Simulation summary

ZrCl4 [P21/c] by r2SCAN+D4 => volume 27 Å³/atom; vs experiment: ZrCl4 (P2/c): volume = 27.82 Å³/atom (diffraction)